Relaxed structures from a DFT study of interstitial H in BaTiO3 (P4mm)

They can include metastable forms and reference structures, such as a clean host or a free molecule. Learned potentials proposed many of the starting structures, and made any amorphous part.

A periodic cell (Ba12HO36Ti12, charge +1), relaxed in r2SCAN with forces of up to 0.21 eV/Å left:
61
Lattice="-3.972 -7.944 -4.1134 3.972 -7.944 4.1134 -7.944 3.972 4.1134" pbc="T T T"
Ti -5.97 -5.998 -2.178
O -1.985 -11.919 -2.024
O -3.952 -9.895 -2.027
O -5.955 -7.945 -2.008
O -2.016 -7.938 -2.02
H -2.952 -7.659 -2.03
O -3.912 -6.063 -2.024
O -7.921 -5.951 -2.025
O -1.991 -3.942 -2.037
Ba -7.941 -3.969 -0.059
Ba -3.98 -3.974 -0.035
O -1.973 -13.914 0.094
O -5.952 -9.926 0.11
O -1.989 -9.933 0.093
Ba -4.036 -7.957 0.091
O -9.938 -5.97 0.097
O -5.962 -5.944 0.103
O -1.976 -5.933 0.093
O -5.955 -1.984 0.09
O -1.975 -1.972 0.088
Ti -2.016 -9.961 1.939
Ti -9.949 -6.083 1.935
Ti -6 -5.952 1.943
Ti -2.014 -5.959 1.933
Ti -5.932 -2.001 1.928
Ti -1.975 -1.993 1.928
Ti -9.877 -1.812 1.921
Ti -6.004 -9.951 1.96
O -5.956 -11.903 2.11
O -1.938 -11.916 2.093
O -7.931 -9.922 2.081
O -3.944 -9.928 2.093
O 0.03 -9.914 2.077
O -5.961 -7.912 2.099
O -1.97 -7.919 2.084
O 1.995 -7.934 2.065
O 0.035 -5.952 2.083
O -7.971 -5.925 2.088
O -3.953 -5.938 2.082
O -5.971 -3.955 2.098
O -1.954 -3.947 2.094
O -7.969 -1.975 2.081
O -3.981 -1.984 2.08
O -5.961 0.007 2.089
Ba -3.948 -7.921 4.041
Ba -3.955 -3.966 4.04
Ba -7.967 -7.949 4.068
Ba -0.012 -7.944 4.077
Ba -7.986 -3.958 4.068
Ba -0.012 -3.986 4.097
Ba -7.955 0.008 4.066
Ba -3.962 -0.008 4.05
O -5.947 -9.896 4.194
O -5.967 -5.937 4.186
O -1.974 -5.947 4.208
O -5.961 -1.981 4.202
Ti -2.005 -5.983 6.048
Ti -5.997 -5.904 6.02
Ti -6.004 -2.008 6.038
O -3.965 -5.954 6.18
Ba -4.019 -3.977 8.092
